Computed values

With r²SCAN+rVV10, we obtain for TaWS4 in Cmm2 a plasma frequency of 2.14 eV, an RMS Fermi velocity of 3.19 ×10⁵ m/s, a ρλ of 34.7 ×10⁻¹⁶ Ω m², a min. plasma freq. of 0.67 eV, an ωp,max of 2.89 eV and a ρ × λ (best axis) of 18.7 ×10⁻¹⁶ Ω m².

With r²SCAN, we obtain for Hf2CuAl3 in P6_3/mmc a hafnium 5d occupation number per atom of 3.2, an occupied Hf 5d band centre relative to EF of -1.85 eV, a copper 3d occupation number per atom of 9.7, an occupied Cu 3d band centre relative to EF of -3.66 eV, an aluminum 3p occupation number per atom of 2.4 and an occupied Al 3p band centre relative to EF of -3.54 eV.

Calculations on CsBiZn2Br8 in R-3 with r²SCAN+rVV10 yield a mean Cs Bader volume of 39.4 Å^3, a mean Bi Bader volume of 22.0 Å^3, a mean Zn Bader volume of 13.9 Å^3 and a mean Br Bader volume of 37.2 Å^3.

Calculations on LuCd2 in P6/mmm with r²SCAN yield a N_5d(EF) of Lu in states/(eV·Lu atom) of 1.17, a N_4f(EF) of Lu in states/(eV·Lu atom) of 0.001 and a N_4d(EF) of Cd in states/(eV·Cd atom) of 0.016.

Calculations on Na3CuBr4 in I-42m with r²SCAN + SOC yield a VB spin splitting of 4 meV and a conduction-band spin splitting Δc of 0.00 meV.

Calculations on europium chlorapatite (Eu5(PO4)3Cl) with r²SCAN yield a me* of 0.52 m₀.

With r²SCAN, we obtain for PuRh3 in Pm-3m a plasma frequency of 5.53 eV, an RMS Fermi velocity of 4.90 ×10⁵ m/s and a ρλ of 8.20 ×10⁻¹⁶ Ω m².

Calculations on Rb3CuMn2Br9 in P-3m1 with r²SCAN+U+rVV10 yield a mean Bader charge on rubidium atoms of 0.87 e, a mean Bader charge on copper atoms of 0.81 e, a mean Bader charge on manganese atoms of 1.37 e and a mean Bader charge on bromine atoms of -0.68 e.

Calculations on TiPtCuZn in F-43m with r²SCAN yield a mean Ti Bader volume of 9.5 Å^3, a mean Pt Bader volume of 21.8 Å^3, a mean Cu Bader volume of 13.4 Å^3 and a mean Zn Bader volume of 11.8 Å^3.

Calculations on Y2Co2Zn in Immm with r²SCAN yield a net magnetization of 0.26 T and an electron spin polarisation at εF of 16 %.

In the lab, CsAuBr3 (I4/mmm) shows a band gap of 1.6 eV (optical measurement). Calculations on tetragonal CsAuBr3 perovskite in I4/mmm with HSE yield a computed electronic band gap of 0.74 eV.

With r²SCAN, we obtain for La(BF4)3 in P6_3/m an atomic volume of 13.2 Å3/atom.

Calculations on Na3VO2S2 in Pbca with r²SCAN yield a mh* (∥ c) of 12 m₀, a m*h,b of 13 m₀ and an effective hole mass parallel to a of 15 m₀.

Calculations on Hf3NbN in Pm-3m with r²SCAN yield a R(450 nm) of 48 %, a R(550 nm) of 54 %, a R(633 nm) of 57 % and a R(650 nm) of 59 %.

Calculations on Th2NBr3 in C2/m with r²SCAN+rVV10 yield an E_hull of 62 meV/atom, an E_coh per atom of 5.56 eV/atom, a volumetric mass density of 7.28 g/cc and a ΔHf (incl. SOC) of -1.895 eV/atom.

Calculations on TiTa2Mo5 in I4/mmm with r²SCAN yield a single-crystal elastic constant C11 of 387 GPa, a single-crystal elastic constant C12 of 160 GPa, a single-crystal elastic constant C13 of 160 GPa, a single-crystal elastic constant C33 of 385 GPa, a single-crystal elastic constant C44 of 55.8 GPa and a single-crystal elastic constant C66 of 57.7 GPa.

Calculations on (NH4)2PuCl6 in Fm-3m with r²SCAN+rVV10 yield a formation energy of -1.13 eV/atom.

Calculations on C12H18O5 in Pc with r²SCAN+rVV10 yield an energy spacing of the two uppermost valence bands of 0.00 eV.

Calculations on La5In3O in I4/mcm with r²SCAN yield a width of the photon-energy range with hyperbolic dispersion of 0.00 eV and a mean ε2 over 800–2500 nm (interband only, no Drude term) of 35.

Calculations on Y8AsP3Te3 in R-3m with r²SCAN+rVV10 yield a N(EF) including spin-orbit coupling of 0.44 per eV per atom.

Calculations on LiRaGaF6 in P312 with r²SCAN yield an atomic volume of 15.1 Å3/atom.

With r²SCAN, we obtain for Ca5Pd4Ag in P4/mmm a density of states at the Fermi energy of 0.31 per eV per atom.

With r²SCAN+rVV10 shifted to the HSE06 gap, we obtain for Rb2TiBr5Cl in I4mm a computed absorption edge offset above Eg of 0.12 eV, a photon energy at which the direct absorption coefficient reaches 10 μm⁻¹ of 3.01 eV, an α_dir(589 nm) of 0.00 per μm and an ideal solar cell efficiency for a 0.5 μm thick absorber with direct absorption only of 8.7 %.

Calculations on Zr3NiIrAuAl3 in P-6 with r²SCAN yield a bulk modulus of 154 GPa.